Simulation summary

When TiTaNb2N4 (P4/mmm, #123) (1.5 GPa) is calculated with PBE, the cell volume per atom is 10.5 Å³/atom.
We ran r2SCAN on ordered Sn0.75Si0.25O2 (Cmmm, #65) and found that its cell volume per atom is 11.0 Å³/atom.
When In2AlAs2Sb (Imm2, #44) (uniaxial strain ε = +2.4% along [001]) is calculated with PET-OMAD-S (machine-learned potential), the cell volume per atom is 28.6 Å³/atom.
When Sr2HfPbO6 (P4/mmm, #123) (6 GPa) is calculated with PBEsol, the cell volume per atom is 13.9 Å³/atom.
We ran PBE+D3 on Al2AsSb (P-4m2) and found that its cell volume per atom is 26.4 Å³/atom.
When K3GaSe3 (P21/c) (-1.5% biaxial strain in the (010) plane) is calculated with PBE, the cell volume per atom is 32.3 Å³/atom.
We ran PBE on HfCuTeSe (R3m, #160) (8 GPa) and found that its cell volume per atom is 19.8 Å³/atom.
Experimentally, unstrained WN (P-6m2) has a volume of 10.23 Å³/atom (diffraction). When tungsten mononitride (P6_3mc, #186) (+4.5% (0001) biaxial strain) is calculated with PBEsol, the cell volume per atom is 12.2 Å³/atom.
We ran PBEsol on Cd3F2Br2Cl2 (Fmmm) (+1% uniaxial strain along [010]) and found that its cell volume per atom is 28.2 Å³/atom.
We ran r2SCAN on AgPd6AuSn4 (P-3m1, #164) (6 GPa) and found that its cell volume per atom is 16.6 Å³/atom.
When Cs3ZnBr5 (I4/mcm, #140) (-1.5% (001) biaxial strain) is calculated with r2SCAN, the cell volume per atom is 39.0 Å³/atom.
When Hf5Al2C3 (R-3m, #166) is calculated with LAK, the cell volume per atom is 16.0 Å³/atom.
In the lab, MoN (P63mc) shows a volume of 10.01 Å³/atom (diffraction). We ran LDA on NiAs-type molybdenum mononitride and found that its cell volume per atom is 9.7 Å³/atom.
We ran PBEsol on ZrTa2C3 (P2_1/m, #11) (uniaxial strain ε = +0.5% along [001]) and found that its cell volume per atom is 11.5 Å³/atom.
When Ba2FeNbO6 (Amm2) (+0.8% biaxial strain in the (001) plane) is calculated with PBE, the cell volume per atom is 13.9 Å³/atom.
We ran EAM (force field) on PdAu (R-3m, #166) (+2.4% (0001) biaxial strain) and found that its cell volume per atom is 16.2 Å³/atom.
When Sr2ZrNbO6 (P4/mmm, #123) (2 GPa) is calculated with SevenNet-0 (machine-learned potential), the cell volume per atom is 14.1 Å³/atom.
We ran PBE on CdHg2 (P6/mmm, #191) and found that its cell volume per atom is 26.2 Å³/atom.
We ran PBEsol on GaSn (I-4m2) and found that its cell volume per atom is 22.5 Å³/atom.
When TiNbAl4 (Amm2, #38) is calculated with PBE, the cell volume per atom is 16.4 Å³/atom.
In experiments on InP (F-43m), the volume is 25.41 Å³/atom (diffraction). When indium monophosphide (P6_3/mmc, #194) is calculated with PBEsol, the cell volume per atom is 20.7 Å³/atom.
We ran SevenNet-l3i5+D3(BJ) (machine-learned potential) on HfSnS2Se2 (P3m1, #156) (-3.6% (0001) biaxial strain) and found that its cell volume per atom is 22.5 Å³/atom.
We ran PBEsol on Ti8CN3 (C222, #21) (4 GPa) and found that its cell volume per atom is 12.3 Å³/atom.
In the lab, unstrained TlO4Cl (F-43m) shows a volume of 18.36 Å³/atom (diffraction). When TlO4Cl (F-43m, #216) (+1.5% (110) biaxial strain) is calculated with PBE, the cell volume per atom is 20.0 Å³/atom.
When MgZn2O3 (P3m1, #156) (ordered, space group P3m1, 17% unlike pairs) is calculated with PBEsol, the cell volume per atom is 11.9 Å³/atom.
We ran PBEsol on Mg14CuCoO16 (P4/mmm) and found that its cell volume per atom is 9.3 Å³/atom.
We ran PBEsol on CdZn3SO3 (Pm) and found that its cell volume per atom is 14.7 Å³/atom.
We ran PBE on ordered Hf0.5Zr0.5O2 (P4/mmm, #123) (4 GPa) and found that its cell volume per atom is 10.8 Å³/atom.
Measurements on unstrained MgGeO3 (C2/c) find a volume of 10.88 Å³/atom (293 K, diffraction). When perovskite MgGeO3 (Pnma) (+1% biaxial strain in the (001) plane) is calculated with rigid-ion Morse (force field), the cell volume per atom is 9.5 Å³/atom.
In the lab, unstrained W (Im-3m) shows a volume of 15.85 Å³/atom (298 K, diffraction). We ran PET-OMat-S (machine-learned potential) on bcc wolfram (-1.5% (001) biaxial strain) and found that its cell volume per atom is 15.9 Å³/atom.
When ordered Hg0.125Zn0.875S0.75Se0.25 (Cm, #8) is calculated with Stillinger-Weber (force field), the cell volume per atom is 21.3 Å³/atom.
When InAlO3 (Imma, #74) is calculated with PBEsol, the cell volume per atom is 10.0 Å³/atom.